Simulation summary

PBEsol0 gives yttrium scandium gallium nitride (YSc2Ga2N5) (No. 44) a computed Eg of 2.6 eV.
DFT-PBEsol predicts that chalcopyrite LiInTe2 (+1.5% biaxial strain in the (001) plane) has a computed Eg of 1.4 eV. Measurements on unstrained LiInTe2 (chalcopyrite, I-42d) find a band gap of 1.46 eV.
hybrid DFT (HSE06) gives yttrium scandium indium nitride (Y3Sc2InN6) (No. 156) a computed Eg of 1.5 eV.
HSE06@PBE gives strontium zirconium tin oxide (Sr2ZrSnO6) (No. 87) a computed Eg of 6.1 eV.
GW (G0W0 from PBE) predicts that tungsten sulfide (WS2) (No. 160) has a computed Eg of 1.3 eV. Experimentally, it has an optical gap of 2.07 eV (3R).
HSE03 gives a 2D sheet of SnSSe a computed Eg of 1.5 eV.
HSE03 predicts that PtMoSe3Te (No. 156) has a computed Eg of 0.0 eV.
HSE06@PBE predicts that LaYTaNbO8 (P2) (+0.75% biaxial strain in the (001) plane) has a computed Eg of 5.5 eV.
AM05 gives strontium titanium ruthenium oxide (Sr2TiRuO6) (No. 123) (at 1.5 GPa) a computed Eg of 0.0 eV.
DFT-PBEsol gives barium zirconium hafnium oxide (Ba2ZrHfO6) (No. 225) (on the lattice of Ba2ZrTiO6) a computed Eg of 3.3 eV.
DFT-PBEsol predicts that TiTaGe2Si2 (F222) (+4.5% shear strain between [010] and [001]) has a computed Eg of 0.0 eV.
DFT-PBE predicts that hafnium zirconium titanium oxide (Hf2ZrTiO8) (No. 25) (+1.5% uniaxial strain along [100]) has a computed Eg of 2.1 eV.
DFT (r2SCAN) predicts that Ba2GaSbO6 (No. 123) (on the lattice of Ba2InSbO6) has a computed Eg of 0.0 eV.
PBE0@PBE gives Al3PAs2 (No. 44) (+2% uniaxial strain along [010]) a computed Eg of 2.7 eV.
GW (G0W0 from PBE) predicts that MgZnO2 (P-4m2) (+5.4% shear strain between [100] and [001]) has a computed Eg of 3.8 eV. Experimentally, MgZnO2 (alloy, P63mc) has a band gap of 4.5 eV (film).
MS2 predicts that rock-salt HfC (+0.5% biaxial strain in the (110) plane) has a computed Eg of 0.0 eV.
DFT-PBEsol gives ZnSnO3 (C2/m) (at 3 GPa) a computed Eg of 0.6 eV. Experimentally, ZnSnO3 (phase not stated) has a band gap of 3.5 eV (1e+20 carriers per cm³).
DFT-PBE predicts that SrAuBi intermetallic (No. 194) has a computed Eg of 0.0 eV.
DFT-PBE predicts that a 2D sheet of indium telluride (InTe) has a computed Eg of 1.7 eV.
AM05 predicts that tetragonal BaPbO3 (remark: doubtful: the gap is so narrow that the bands may be crossed or inverted) has a computed Eg of 0.1 eV.
HSE06@PBE gives indium gallium aluminum antimonide (In2GaAl2Sb5) (No. 8) (-3% biaxial strain in the (001) plane) a computed Eg of 0.9 eV.
DFT-PBE gives CuAu-ordered Ga2PAs a computed Eg of 0.8 eV. As measured, Ga2PAs (alloy, F-43m) has a band gap of 2.0 eV (300 K).
HSEsol predicts that a sheet of GeSb2Te4 has a computed Eg of 0.6 eV.
DFT (r2SCAN) gives BaTaAsO2 (No. 123) a computed Eg of 0.0 eV.